First-principles data

[HSE06] AlAgSe₂O₈ (C2/m), external pressure of 6 GPa: cell parameter a = 7.845 Å, length of lattice vector b = 5.280 Å, unit cell dimension c = 6.955 Å, ρ = 4.870 g/cm^3, mean NN distance = 1.716 Å, d_min(Ag–first shell) = 2.484 Å
[r²SCAN] intermetallic Au₂CuSn₄ (C2/m), +4.5% biaxial strain parallel to (010): cell parameter a = 13.35 Å, length of lattice vector b = 3.974 Å, unit cell dimension c = 7.399 Å, ρ = 9.470 g/cm^3, mean NN distance = 2.749 Å, longest Cu–neighbour distance in the first coordination sphere = 2.785 Å
[r²SCAN] RhSn2 (I4/mcm): cell parameter a = 6.436 Å, unit cell dimension c = 5.728 Å, ρ = 9.526 g/cm^3, mean NN distance = 2.804 Å, d_min(Sn–first shell) = 2.804 Å, longest Sn–neighbour distance in the first coordination sphere = 3.546 Å [experimental value: a = 6.4, c = 5.64 Å (C16, above 500 C form); RhSn2 (CoGe2 type): density = 9.39 g/cm³ (low-temperature form)]
[r²SCAN] HgZnCu₄Ge₂S₂Se₆ (Cm): cell parameter a = 11.01 Å, length of lattice vector b = 7.943 Å, unit cell dimension c = 7.916 Å, ρ = 5.771 g/cm^3, mean NN distance = 2.344 Å, angle between the a and c axes of the conventional cell = 90.36 degrees
[PBEsol] intermetallic Fe₂Co₃Cu₃ (P4̄m2), [110] axis strained uniaxially by +2%: cell parameter a = 3.597 Å, unit cell dimension c = 6.825 Å, ρ = 9.010 g/cm^3, mean NN distance = 2.462 Å, d_min(Fe–first shell) = 2.447 Å, longest Fe–neighbour distance in the first coordination sphere = 2.565 Å
[r²SCAN+D3(BJ)] Bi3Se3O2 (I4/mmm), at 6 GPa: cell parameter a = 3.955 Å, unit cell dimension c = 42.78 Å, ρ = 8.894 g/cm^3, mean NN distance = 2.457 Å, d_min(O–first shell) = 2.335 Å, longest O–neighbour distance in the first coordination sphere = 2.337 Å
[r²SCAN] AuSbO₂ (R3̄m), -2% biaxial strain parallel to (0001): cell parameter a = 3.540 Å, ρ = 8.631 g/cm^3, d_min(Sb–first shell) = 2.311 Å, longest Sb–neighbour distance in the first coordination sphere = 2.311 Å, relative change in the (0001) interplanar spacing = 2.001 %
[HSE06] tungsten aluminum oxide WAlO₄ (C2/m): cell parameter a = 9.106 Å, length of lattice vector b = 5.714 Å, unit cell dimension c = 4.556 Å, ρ = 7.706 g/cm^3, mean NN distance = 1.898 Å, angle between the a and c axes of the conventional cell = 92.36 degrees [experimental value: a = 9.069, b = 5.705, c = 4.541 Å (X-ray diffraction, on the paper's own axes), density = 7.69 g/cm³ (single crystal)]